TlBi2 (P6/mmm): theory against experiment

### Resistivity at 300 K
| source | value | notes |
|---|---|---|
| PBEsol with spin–orbit coupling | 46 μΩ cm | calculated |
| experiment | 103.7 μΩ cm | hexagonal AlB2-type, ceramic, 300 K, four-probe resistivity |

### Superconducting temperature
| source | value | notes |
|---|---|---|
| PBEsol with spin–orbit coupling | 5.5 K | calculated |
| PBEsol with spin–orbit coupling, by Allen and Dynes formula | 5.7 K | calculated |
| anisotropic Eliashberg theory in PBEsol | 4.7 K | calculated |
| isotropic Eliashberg theory in PBEsol | 4.5 K | calculated |
| PBEsol with spin–orbit coupling, by McMillan's formula | 5.1 K | calculated |
| experiment | 6.4 K | - |
| experiment | 6.2 K | by resistivity, magnetisation and heat capacity, on a polycrystal |

### Debye temperature
| source | value | notes |
|---|---|---|
| DFT-LDA | 113.6 K | calculated |
| PET-OMAD-S (machine-learned potential) | 101.2 K | calculated |
| SevenNet-0 (machine-learned potential) | 81.27 K | calculated |
| r2SCAN+rVV10 | 111 K | calculated |
| DFT (PBE) | 116 K | calculated |
| experiment | 104 K | hexagonal AlB2-type, ceramic, calorimetric, relaxation calorimetry |

### Electron-phonon coupling
| source | value | notes |
|---|---|---|
| PBEsol with spin–orbit coupling | 1.56 | calculated |
| linear response in PBEsol | 1.15 | calculated |
| experiment | 1.63 | tunnelling, quoted from Dynes |
| experiment | 1.6 | - |

### Lattice constant c
| source | value | notes |
|---|---|---|
| DFT (PBE) | 3.439 Å | calculated |
| DFT (PBEsol) | 3.356 Å | calculated |
| r2SCAN meta-GGA | 3.442 Å | calculated |
| experiment | 3.37 Å | hexagonal AlB2-type, powder XRD |

### Band gap
| source | value | notes |
|---|---|---|
| DFT (PBE) | 0.00 eV | calculated |
| vdW-DF-cx | 0.00 eV | calculated |
| PW91 | 0.00 eV | calculated |
| DFT-LDA | 0.00 eV | calculated |
| revTPSS | 0.00 eV | calculated |
| r2SCAN+rVV10 | 0.00 eV | calculated |
| r2SCAN meta-GGA | 0.00 eV | calculated |
| PBEsol+SOC | 0.00 eV | calculated |
| TPSS | 0.00 eV | calculated |
| PBE+SOC | 0.00 eV | calculated |
| r2SCAN+D3(BJ) | 0.00 eV | calculated |
| DFT (PBEsol) | 0.00 eV | calculated |
| optB86b-vdW | 0.00 eV | calculated |
| revPBE | 0.00 eV | calculated |
| experiment | 0 eV | a metal, no gap |